First-principles data

When tetragonal Ba5 Hg2 Pt1 Sr1 (I4mm, No. 107) is calculated with r2SCAN, the calculated band gap is 0.00 eV.
We ran r2SCAN on hexagonal Al3 B1 Mo2 Zr3 (P-62m, No. 189) and found that its calculated band gap is 0.00 eV.
When monoclinic Al1 B2 Lu1 O6 (C2/c, No. 15) is calculated with r2SCAN, the calculated band gap is 6.83 eV.
When orthorhombic Al1 Ca1 Ga1 (Pnma, No. 62) is calculated with r2SCAN, the calculated band gap is 0.00 eV.
When tetragonal Cs2 K8 O20 U5 (I4/mmm, No. 139) is calculated with HSE06, the calculated band gap is 3.46 eV.
We ran r²SCAN+rVV10 on KWO2N (C2/c) and found that its calculated band gap is 3.51 eV.
We ran r²SCAN+rVV10 on orthorhombic Rb1 Sc1 Te3 Zn1 (Cmcm, No. 63) and found that its calculated band gap is 1.23 eV.
When beta-CdUO4 is calculated with HSE06, the calculated band gap is 3.86 eV.
We ran HSE06 on tetragonal Bi1 Mg2 Rb1 Te1 (I4mm, No. 107) and found that its calculated band gap is 1.85 eV.
We ran LDA on Ca2ScNbO6 (R3) and found that its calculated band gap is 3.70 eV.
We ran HSE06 on MgBeS2 (I-42d) and found that its calculated band gap is 4.18 eV.
When tetragonal B2 Li3 (I41/amd, No. 141) is calculated with PBEsol, the calculated band gap is 0.00 eV.
We ran r2SCAN on CsNaRhH5 (Pma2) and found that its calculated band gap is 1.24 eV.
When trigonal Ba1 S2 Sn2 (P-3m1, No. 164) is calculated with HSE06, the calculated band gap is 0.00 eV.
When NaBeF3 (C2/c) is calculated with HSE06, the calculated band gap is 9.62 eV.
When cubic Ir1 N1 (F-43m, No. 216) is calculated with r2SCAN, the calculated band gap is 0.00 eV.
When Li2HfI6 (P-31m) is calculated with r²SCAN+rVV10, the calculated band gap is 2.44 eV.
When CeThN2Te (I4mm) is calculated with HSE06, the calculated band gap is 1.59 eV.
We ran GW (G0W0@r²SCAN) on rhombohedral Ga1 S1 (R-3m, No. 166) and found that its calculated band gap is 2.78 eV. When Ga1 S1 (3-layer polytype, R-3m) is measured, the band gap is 2.55 eV (film, room-temperature photoluminescence).
We ran HSE06 on hexagonal Bi1 S2 Tl1 (P63/mmc, No. 194) and found that its calculated band gap is 1.04 eV. As measured, Bi1 S2 Tl1 (R-3m) has a band gap of 0.4 eV.
When triclinic As1 O6 Sb3 (P-1, No. 2) is calculated with HSE06, the calculated band gap is 4.06 eV.
When CdTaSbO6 (P312) is calculated with HSE06, the calculated band gap is 4.13 eV.
When hexagonal As2 Kr1 (P63/mmc, No. 194) is calculated with HSE06, the calculated band gap is 2.31 eV.
When cubic C3 La12 Sn4 (Im-3m, No. 229) is calculated with r2SCAN, the calculated band gap is 0.00 eV.
We ran DD-r²SCANH with spin-orbit coupling on monoclinic K1 Sb1 Se2 (Cc, No. 9) and found that its calculated band gap is 2.46 eV.
We ran r2SCAN on SrGaGeH (P3m1) and found that its calculated band gap is 0.86 eV.
We ran r2SCAN on Na2NiRuAs2 (P21/m) and found that its calculated band gap is 0.00 eV.
We ran DD-r²SCANH with spin-orbit coupling on LuPaO4 (P4/mmm) and found that its calculated band gap is 4.40 eV.
We ran r²SCAN+rVV10 on triclinic K2 Si1 Te4 (P-1, No. 2) and found that its calculated band gap is 1.50 eV.
We ran an optimally tuned hybrid with spin-orbit coupling on rhombohedral perovskite LaGaO3 and found that its calculated band gap is 6.00 eV. When LaGaO3 (orthorhombic perovskite, Pnma) is measured, the band gap is 4.4 eV.
We ran HSE06 on BiSeI (Pnma) and found that its calculated band gap is 2.13 eV. Measurements on it find a band gap of 1.31 eV (single crystal, optical measurement).
We ran r2SCAN on monoclinic Ag1 Au1 Ba3 O5 (C2/c, No. 15) and found that its calculated band gap is 1.48 eV.